Calculated properties

trigonal WMoSe$_{2}$Te$_{2}$ (P3m1, #156), +0.75% [11$\bar{2}$0] uniaxial strain
functional: rev-vdW-DF2
volume: 23.0 Å³/atom

monoclinic TaVO$_{5}$ (Pm, #6), under 1.5 GPa
functional: PET-MAD-S 1.6 (machine-learned potential)
volume: 12.2 Å³/atom
expt.: TaVO5 (Pnma) at ambient pressure: volume 16.19 Å³/atom (diffraction)